How well do first-principles methods describe spinel CdGa2O4 (Fd-3m)?

### Lattice constant a
| source | value | notes |
|---|---|---|
| DFT (PBEsol) | 8.637 Å | calculated |
| r2SCAN meta-GGA | 8.614 Å | calculated |
| DFT (PBE) | 8.737 Å | calculated |
| expt. | 8.59 Å | powder, diffraction |

### Band gap
| source | value | notes |
|---|---|---|
| HSE06 hybrid DFT | 3.40 eV | calculated |
| DD-RSH-CAM | 4.44 eV | calculated |
| DFT (PBEsol) | 1.69 eV | calculated |
| G0W0@r2SCAN | 3.81 eV | calculated |
| PBE0@PBE | 3.95 eV | calculated |
| PW91 | 1.57 eV | calculated |
| SCAN | 1.98 eV | calculated |
| DFT-LDA | 1.67 eV | calculated |
| RPBE | 1.62 eV | calculated |
| DD-r2SCANH with spin-orbit coupling | 4.42 eV | calculated |
| r2SCAN meta-GGA | 2.35 eV | calculated |
| HSE03 | 3.17 eV | calculated |
| DFT (PBE) | 1.61 eV | calculated |
| rVV10 | 1.34 eV | calculated |
| expt. | 3.5 eV | powder, diffuse reflectance |

### Formation energy
| source | value | notes |
|---|---|---|
| RPBE | -1.485 eV/atom | calculated |
| SevenNet-0+D3(BJ) (machine-learned potential) | -1.733 eV/atom | calculated |
| r2SCAN meta-GGA | -1.862 eV/atom | calculated |
| SevenNet-0 (machine-learned potential) | -1.668 eV/atom | calculated |
| SevenNet-l3i5 (machine-learned potential) | -1.636 eV/atom | calculated |
| MACE-MPA-0+D3(BJ) (machine-learned potential) | -1.86 eV/atom | calculated |
| DFT (PBEsol) | -1.74 eV/atom | calculated |
| vdW-DF-C09 | -1.865 eV/atom | calculated |
| r2SCANh | -1.879 eV/atom | calculated |
| DFT-LDA | -2.001 eV/atom | calculated |
| MACE-MPA-0 (machine-learned potential) | -1.794 eV/atom | calculated |
| PW91 | -1.674 eV/atom | calculated |
| DFT (PBE) | -1.62 eV/atom | calculated |
| HSE06 hybrid DFT | -1.721 eV/atom | calculated |
| expt. | -1356 kJ/mol, or -2.007 eV/atom | formation enthalpy, 298 K, Kubaschewski's thermochemical tables |
| expt. | -324.1 kcal/mol, or -2.008 eV/atom | formation enthalpy, 298 K |
| expt. | -1355 kJ/mol, or -2.0064 eV/atom | formation enthalpy, 298 K |